Simulation summary

intermetallic Ca4Pd4Ga3 [C2/c, monoclinic] by DFT (r2SCAN) -> volume 20.9 Å³ per atom
intermetallic Pt2Al [Pmma, orthorhombic] by DFT (r2SCAN) -> volume 14.6 Å³ per atom
CsAlP2SeS6 [C2, monoclinic] by r²SCAN+rVV10 -> volume 25.7 Å³ per atom
Ra2PmRuO6 (radium promethium ruthenium oxide) [Fm-3m, cubic] by DFT (r2SCAN) -> volume 15.7 Å³ per atom
FeInIrO6 (iron indium iridium oxide) [P-31c, trigonal] by r²SCAN+U -> volume 11.2 Å³ per atom
K3Np2PuSe6 (potassium neptunium plutonium selenide) [C2/m, monoclinic] by r²SCAN+rVV10 -> volume 30.2 Å³ per atom
Cs2BiPuO6 [Fm-3m] by DFT (r2SCAN) -> volume 17.2 Å³ per atom
Pb2InNpO8 (lead indium neptunium oxide) [Cmmm, orthorhombic] by DFT (r2SCAN) -> volume 14.3 Å³ per atom
LiCr(CO3)(SO4) [P2_1, monoclinic] by r²SCAN+U -> volume 13.7 Å³ per atom
SiSe2 [P2_1/c, monoclinic] by r²SCAN+rVV10 -> volume 28.2 Å³ per atom; vs measured: SiSe2 (Ibam): volume 28.25 Å³/atom (diffraction)
intermetallic La3RhSn3 [C2/m, monoclinic] by DFT (r2SCAN) -> volume 28.7 Å³ per atom
RbAgNdCl5 (rubidium silver neodymium chloride) [C2/c, monoclinic] by r²SCAN+rVV10 -> volume 31.2 Å³ per atom
Lu3SnC (lutetium tin carbide) [Pm-3m, cubic] by DFT (r2SCAN) -> volume 21.1 Å³ per atom
CaYCuTe3 (calcium yttrium copper telluride) [P2_1/m, monoclinic] by r²SCAN+rVV10 -> volume 29.0 Å³ per atom
RbScSe4 (rubidium scandium selenide) [P4/nbm, tetragonal] by r²SCAN+rVV10 -> volume 25.8 Å³ per atom
C4H14N3O12S2Tb [P-1, triclinic] by r²SCAN+rVV10 -> volume 10.4 Å³ per atom; vs measured: volume 10.92 Å³/atom (100 K, diffraction)